Simulation summary

We ran r²SCAN+U on monoclinic CaCoSi₂O₆ (space group C2/c) and found that its average volume per atom is 11.1 Å³ per atom. In experiments on it, the volume is 11.09 Å³/atom (diffraction).

When LiV7O16 (space group Pm) is calculated with DFT (r2SCAN), the average volume per atom is 11.2 Å³ per atom.

When Sc3AlTe4Se2 (space group I41/amd) is calculated with r²SCAN+rVV10, the average volume per atom is 28.1 Å³ per atom.

We ran r²SCAN+rVV10 on rhombohedral WO₂F₂ (tungsten dioxydifluoride) (space group R3c) and found that its average volume per atom is 13.7 Å³ per atom.

We ran r²SCAN+rVV10 on rhombohedral yttrium copper silicide Y₂CuSi (space group R3m) and found that its average volume per atom is 23.8 Å³ per atom.

When Na2B5C2N3 (space group C2) is calculated with DFT (r2SCAN), the average volume per atom is 10.9 Å³ per atom.

We ran r²SCAN+rVV10 on rhombohedral CsAc₃Sb₂S₂ (space group R-3m) and found that its average volume per atom is 36.9 Å³ per atom.

We ran r²SCAN+rVV10 on orthorhombic potassium palladium arsenide K₂PdAs₂ (space group Cmcm) and found that its average volume per atom is 29.1 Å³ per atom.

When KSrPtIrO6 (space group P21/m) is calculated with DFT (r2SCAN), the average volume per atom is 15.0 Å³ per atom.

When cubic InN (indium mononitride) (space group F-43m) is calculated with hybrid DFT (HSE06), the average volume per atom is 15.5 Å³ per atom. When InN (P63mc) is measured, the volume is 15.39 Å³/atom (diffraction).

We ran DFT (r2SCAN) on ZrRe24Ga4 (space group I-43m) and found that its average volume per atom is 15.2 Å³ per atom.

We ran DFT (r2SCAN) on tetragonal rubidium rhodium aluminum telluride RbRh₈Al₆Te₂ (space group P4/mmm) and found that its average volume per atom is 17.2 Å³ per atom.

When rhombohedral intermetallic Nb₂FeAl₃ (space group R-3m) is calculated with DFT (r2SCAN), the average volume per atom is 15.1 Å³ per atom.

When rhombohedral Mg₁₃Zn₁₃In₂Te₁₄Se₁₄ (space group R3) is calculated with HSEsol, the average volume per atom is 27.6 Å³ per atom.

We ran hybrid DFT (HSE06) on Tl8HfTi3O20 (space group Pm) and found that its average volume per atom is 12.9 Å³ per atom.

We ran DFT (r2SCAN) on CuAu2Hg2 (space group Cmmm) and found that its average volume per atom is 18.6 Å³ per atom.

We ran DFT (r2SCAN) on trigonal radium zirconium nitride Ra₂Zr₆N₉ (space group P-3) and found that its average volume per atom is 22.7 Å³ per atom.

When monoclinic thorium aluminum carbide ThAl₄C₄ (space group P2/m) is calculated with DFT (r2SCAN), the average volume per atom is 14.3 Å³ per atom.

We ran r²SCAN+rVV10 on tetragonal intermetallic K₂Pt (space group I4/mcm) and found that its average volume per atom is 31.0 Å³ per atom.

We ran DFT (r2SCAN) on Cs2Sc18S21 (space group P-62m) and found that its average volume per atom is 20.4 Å³ per atom.

We ran r²SCAN+rVV10 on orthorhombic strontium tantalum selenide SrTa₂Se₄ (space group Pbcm) and found that its average volume per atom is 23.5 Å³ per atom.

We ran r²SCAN+rVV10 on orthorhombic iridium platinum boride IrPtB (space group Pnma) and found that its average volume per atom is 12.1 Å³ per atom.

When orthorhombic tantalum tungsten germanide Ta₇WGe₁₆ (space group P222) is calculated with DFT (r2SCAN), the average volume per atom is 16.2 Å³ per atom.

When orthorhombic intermetallic V₃TcMn₂ (space group Cmmm) is calculated with DFT (r2SCAN), the average volume per atom is 13.4 Å³ per atom.